Calculations on In2Co3Ni3C2 (#115) with PET-OMat-S (machine-learned potential) yield an elastic constant C44 of 50.00 GPa.

Measurements on unstrained TiN (B1, Fm-3m) find a Debye temperature of 636 K (calorimetric, computed per mole of metal atoms only, low-temperature specific heat). Measurements on unstrained TiN (cubic, Fm-3m) find a Poisson's ratio of 0.19. Calculations on TiN (#225) (on the lattice of ZrN) with r2SCAN yield an elastic constant C44 of 135.4 GPa, a Poisson's ratio (Hill average) of 0.135, a longitudinal speed of sound in a polycrystal of 6.828 km/s, a transverse speed of sound in a polycrystal of 4.437 km/s and an elastic Debye temperature of 631.8 K.

When MgSiO3 (Pbca) is measured, the Poisson's ratio is 0.215 (295 K, Voigt-Reuss-Hill average of measured elastic constants) and the Debye temperature is 732 K (single crystal, from elastic constants, mean sound speed from measured single-crystal elastic constants). When MgSiO3 (Pnma) is measured, the transverse speed of sound is 6.49 km/s (polycrystal, Brillouin scattering). When MgSiO3 (perovskite, Pnma) is measured, the longitudinal speed of sound is 10.7 km/s (300 K). Calculations on MgSiO3 (R3c) with rigid-ion Morse (force field) yield an elastic constant C44 of 77.38 GPa, a Poisson's ratio (Hill average) of 0.305, a longitudinal speed of sound in a polycrystal of 9.424 km/s, a transverse speed of sound in a polycrystal of 4.992 km/s and an elastic Debye temperature of 801.6 K.

With EAM (force field), we obtain for FePtNi2 (R-3m) an elastic constant C44 of 50.02 GPa, a Poisson's ratio (Hill average) of 0.355, a longitudinal speed of sound in a polycrystal of 4.251 km/s, a transverse speed of sound in a polycrystal of 2.013 km/s and an elastic Debye temperature of 294.9 K.

Calculations on Al2PAs (#160) with MACE-MPA-0 (machine-learned potential) yield an elastic constant C44 of 34.75 GPa.

In the lab, VC (Fm-3m) shows a Poisson's ratio of 0.22 (cubic). Calculations on rock-salt VC (#225) with LDA yield an elastic constant C44 of 200.8 GPa, a Poisson's ratio (Hill average) of 0.223, a longitudinal speed of sound in a polycrystal of 10.40 km/s, a transverse speed of sound in a polycrystal of 6.206 km/s and an elastic Debye temperature of 999.2 K.

With SevenNet-0 (machine-learned potential), we obtain for Cs2CuAsF6 (#123) an elastic constant C44 of 14.04 GPa, a Poisson's ratio (Hill average) of 0.301, a longitudinal speed of sound in a polycrystal of 3.453 km/s, a transverse speed of sound in a polycrystal of 1.843 km/s and an elastic Debye temperature of 229.3 K.

With PET-MAD-S 1.6 (machine-learned potential), we obtain for Mg6S4SeTe (#156) an elastic constant C44 of 16.63 GPa, a Poisson's ratio (Hill average) of 0.335, a longitudinal speed of sound in a polycrystal of 5.359 km/s, a transverse speed of sound in a polycrystal of 2.672 km/s and an elastic Debye temperature of 305.6 K.